Relaxed structures from a DFT study of interstitial Ar in TeO2 (P41212)

They can include metastable forms and reference structures, such as a clean host or a free molecule. Learned potentials proposed many of the starting structures, and made any amorphous part.

A periodic cell (ArO32Te16, charge +2), relaxed in DD-RSH-CAM with forces of up to 0.15 eV/Å left:
49
Lattice="-9.6885 0 0 0 -9.6885 0 -4.8443 -4.8443 7.7035" pbc="T T T"
O -3.086 -1.061 0.455
O -8.083 -1.014 0.496
O -3.086 -6.019 0.592
O -7.835 -5.74 0.587
O -4.032 -3.571 1.245
O -4.211 -8.346 1.35
Ar -9.397 -8.095 1.336
O -9.193 -3.377 1.344
Te -2.591 -2.262 1.772
Te -7.584 -2.129 1.847
Te -2.662 -7.1 2.01
Te -7.103 -6.67 1.98
O -5.834 -5.289 2.323
O -6.161 -10.422 2.428
O -10.959 -10.306 2.378
O -10.896 -5.64 2.45
O -3.699 -11.509 3.186
O -8.643 -11.301 3.347
O -8.204 -6.161 3.35
O -3.72 -6.425 3.384
Te -4.981 -9.94 3.767
Te -9.839 -4.961 3.81
Te -4.797 -4.718 3.783
Te -10.01 -9.995 3.881
O -8.829 -8.664 3.965
O -6.549 -3.619 4.15
O -6.275 -8.473 4.313
O -11.439 -8.704 4.354
O -11.466 -3.721 4.362
O -10.264 -6.187 5.127
O -5.523 -11.015 5.19
O -5.496 -5.801 5.195
O -10.411 -11.023 5.329
Te -7.105 -12.306 5.601
Te -7.399 -7.837 5.602
Te -11.772 -7.481 5.732
Te -12.02 -12.372 5.775
O -13.315 -4.331 6.076
O -8.514 -4.068 6.209
O -8.206 -9.404 6.324
O -13.214 -8.827 6.336
O -6.012 -13.169 6.848
O -10.558 -8.062 6.985
O -6.066 -7.972 6.988
Te -5.019 -5.158 6.966
O -10.961 -12.886 7.179
Te -14.406 -9.362 7.639
Te -9.522 -14.339 7.657
Te -9.461 -9.649 7.699

A periodic cell (ArO32Te16), relaxed in DD-RSH-CAM with forces of up to 0.11 eV/Å left:
49
Lattice="-9.6885 0 0 0 -9.6885 0 -4.8443 -4.8443 7.7035" pbc="T T T"
Te -9.499 -4.664 0.098
O -3.047 -5.983 0.399
O -2.893 -1.324 0.448
O -8.039 -1.133 0.566
Ar -5.663 -6.857 0.761
O -8.333 -6.116 0.891
O -3.792 -8.612 1.215
O -4.127 -3.535 1.32
O -9.236 -8.558 1.537
O -8.969 -3.554 1.493
Te -2.55 -7.013 1.846
Te -2.55 -2.33 1.988
Te -7.467 -2.202 1.958
Te -7.888 -7.226 2.294
O -11.129 -5.351 2.395
O -11.032 -10.453 2.506
O -6.221 -10.267 2.494
O -6.642 -5.66 3.002
O -3.883 -6.613 3.069
O -3.813 -11.421 3.193
O -8.573 -11.398 3.348
O -9.108 -6.707 3.56
Te -5.092 -5.007 3.738
Te -9.911 -9.868 3.844
Te -4.991 -9.826 3.796
Te -10.122 -4.948 3.895
O -11.705 -3.571 4.172
O -11.479 -8.6 4.411
O -6.339 -8.333 4.364
O -6.34 -3.506 4.361
O -10.374 -10.974 5.232
O -10.913 -5.979 5.182
O -5.545 -10.821 5.254
O -5.222 -5.948 5.322
Te -11.863 -12.365 5.786
Te -6.992 -12.249 5.795
Te -12.045 -7.525 5.804
Te -6.798 -7.24 5.778
O -8.109 -8.759 6.255
O -7.967 -4.357 6.251
O -10.442 -13.308 6.448
O -13.133 -4.085 6.482
O -12.964 -9.207 6.601
O -10.661 -7.785 7.036
O -5.652 -7.815 7.096
O -5.821 -12.702 7.154
Te -9.365 -9.278 7.472
Te -9.17 -4.884 7.557
Te -14.402 -14.371 7.68
